Simulation summary

formula  symmetry  system  theory  volume [Å^3/atom]  expt.
NaCdPO4  I-4  -  MACE-MPA-0+D3(BJ) (machine-learned potential)  15.6  NaCdPO4 (Pna21): volume 12.71 Å³/atom (diffraction)
Hf3Ni  P4/mmm, No. 123  -  HSE  19.1  -
Ba3SrCa4Sn4  Pm, No. 6  -  r²SCAN  37.4  -
MoPt2-type VPt2  -  -  GGA-PBEsol  14.2  volume 14.39 Å³/atom (diffraction)
Ba2AuP  R3m, No. 160  -  optB88-vdW  36.8  -
Mg2SSe  I-42d, No. 122  ε_biax = -1% in the (001) plane  GGA-PBEsol  24.1  -
MgZr3Au2NiAl2  Amm2, No. 38  -  LDA  17.4  -
hexagonal diamond silicon  -  ε_biax = -3% in the (10-10) plane  WC  19.2  unstrained Si (Fd-3m): volume 20.02 Å³/atom (300 K, diffraction)
BeTe (beryllium telluride)  F-43m, No. 216  -  MACE-MPA-0 (machine-learned potential)  23.2  -
Li2Ga  Cmcm  +2% uniaxial strain along [010]  LDA  14.4  unstrained Li2Ga (Cmcm): volume 15.83 Å³/atom (diffraction)
Pb4S2SeTe  P4mm, No. 99  -  PET-OMAD-S (machine-learned potential)  28.6  -
ZnSiSb2  I-42d  +0.5% biaxial strain in the (100) plane  GGA-PBEsol  27.2  -